crystal  space group  system  method  remark  result  experiment
ordered Si0.5Ge0.5  Pmma, orthorhombic  -3% biaxial strain in the (010) plane, other dimensions held  GFN1-xTB (tight binding)  -  strain-induced change in total energy 25.74 meV atom⁻¹; mean in-plane normal stress in the tension-positive convention -6.316 GPa  -
trirutile Al2TeO6  -  -  MACE-MPA-0+D3(BJ) (machine-learned potential)  -  formation energy -2.42 eV atom⁻¹  -
BaSrPtO4  I4mm, tetragonal  -  MACE-MPA-0 (machine-learned potential)  -  formation energy -1.95 eV atom⁻¹  -
Ni  -  +1.6% uniaxial strain along [001]  DFT (LDA)  -  magnetization M 0.62 μB per atom  unstrained Ni (fcc, Fm-3m): saturation moment per atom = 0.61 μB (298 K)
Sn3N4  I-43d  -  PBEsol+D3  -  theoretical band-gap energy 0.49 eV  Sn3N4 (Fd-3m): band gap = 1.6 eV (powder, soft X-ray absorption and emission spectroscopy)
Li2TaOsO6  R3  -  MACE-MPA-0 (machine-learned potential)  -  Hill shear modulus 73.99 GPa; E_Hill 184.7 GPa; elastic tensor component C11 214.8 GPa; elastic tensor component C12 54.60 GPa; elastic tensor component C13 90.30 GPa; elastic tensor component C33 200.2 GPa  -
Pt4PbBi2Sb  Pmm2, orthorhombic  -  SevenNet-l3i5 (machine-learned potential)  -  formation energy -0.32 eV atom⁻¹  -
Rb2HgF4  I4/mmm, tetragonal  at 2 GPa  DFT (r2SCAN)  doubtful  theoretical band-gap energy 2.24 eV  -